Sr4PBiS [#107] (at 2 GPa) was studied in HSE06, where its theoretical lowest direct bandgap equals 1.198 eV and its reciprocal of the direction-averaged inverse hole effective mass equals 0.508 mₑ.

SbAl7P2As6 [#6] was studied in r2SCAN (remark: doubtful: the gap is so narrow that the bands may be crossed or inverted), where its theoretical lowest direct bandgap equals 0.695 eV.

Within N12-SX, InGeTe3 [#162] (-0.5% biaxial strain in the (0001) plane) is found to have a theoretical lowest direct bandgap of 1.221 eV.

Within LDA, Ga2Se3 [P61] is found to have a theoretical lowest direct bandgap of 0.786 eV. When Ga2Se3 (α, sphalerite, F-43m) is measured, the smallest direct gap is 2.1 eV.

BiAs7S12 [#6] (-1.6% biaxial strain in the (010) plane) was studied in HSE06+D3(BJ), where its theoretical lowest direct bandgap equals 1.622 eV.

AgCd2SbSe4 [#8] was studied in M11, where its theoretical lowest direct bandgap equals 5.805 eV.

orpiment (arsenious sulfide) (-1.2% uniaxial strain along [001]) was studied in revM11, where its theoretical lowest direct bandgap equals 8.065 eV. Experiment gives unstrained As2S3 (phase not stated) a smallest direct gap of 2.9 eV (single crystal, 10 K, strong direct-transition edge, optical absorption).

MnBGe [#11] (on the lattice of MnBSi) was studied in HISS (remark: doubtful), where its theoretical lowest direct bandgap equals 0.715 eV.

C3H3IO2 [#64] was studied in PBEsol0, where its theoretical lowest direct bandgap equals 4.420 eV.

Within HSE06, Be4Zn2Se5Te [#156] (+1% biaxial strain in the (0001) plane, other dimensions held) is found to have a theoretical lowest direct bandgap of 2.832 eV, a total energy per atom referenced to zero strain of 1.769 meV/atom and an average in-plane stress (tensile positive) of 1.593 GPa.

Within DD-PBE0, C6Cl4O2 [#14] (at 4.5 GPa) is found to have a theoretical lowest direct bandgap of 2.953 eV.

Within MGGAC, Ag2Te3 [Fdd2] (+5.4% shear strain between [001] and [100]) is found to have a theoretical lowest direct bandgap of 0.779 eV.

CuAg3Si2Se6 [#1] (at 4 GPa) was studied in HSE06, where its theoretical lowest direct bandgap equals 1.318 eV.

Within PBEsol, chalcopyrite CuGaS2 [I-42d] (+1.5% uniaxial strain along [100], other dimensions held) is found to have a theoretical lowest direct bandgap of 0.764 eV. In experiments on unstrained CuGaS2 (chalcopyrite, I-42d), the band gap is 2.43 eV (300 K).

RbAu2PSe4 [#23] (+0.75% biaxial strain in the (001) plane) was studied in r2SCAN+SOC, where its theoretical lowest direct bandgap equals 1.369 eV.

ZrTiSe6 [#2] (on the lattice of ZrTiTe6) was studied in r2SCAN, where its theoretical lowest direct bandgap equals 1.063 eV.

Within HLE16, silicon(IV) oxide (SiO2) [#87] is found to have a theoretical lowest direct bandgap of 6.868 eV. In experiments on SiO2 (P42/mnm), the optical gap is 8.75 eV (single crystal, 290 K, optical absorption threshold).

Cs2PtBi2 [#63] (on the lattice of Cs2PtSb2) was studied in LC-ωPBE, where its theoretical lowest direct bandgap equals 5.068 eV.

V4Co4SiGe3 [P-43m] was studied in r2SCAN, where its theoretical lowest direct bandgap equals 1.196 eV.

Sn2HfGeO6 [#146] was studied in r2SCAN+rVV10, where its theoretical lowest direct bandgap equals 2.971 eV.

Rb2SbSeCl5 [#107] (+3.38% shear strain between [110] and [001]) was studied in HSE06, where its theoretical lowest direct bandgap equals 1.176 eV, its total energy per atom referenced to zero strain equals 0.716 meV/atom and its shearing stress equals 0.207 GPa.

Hf2ZrTiO8 [#12] (+1.5% biaxial strain in the (001) plane, other dimensions held) was studied in evGW0@r2SCAN, where its theoretical lowest direct bandgap equals 4.655 eV.

CaSnS3 [#63] was studied in HSE06, where its theoretical lowest direct bandgap equals 1.465 eV. When CaSnS3 (orthorhombic, Pnma) is measured, the band gap is 1.72 eV (film).

Within rSCAN, CsMg4SbAs2 [#123] (-1% biaxial strain in the (100) plane) is found to have a theoretical lowest direct bandgap of 1.338 eV.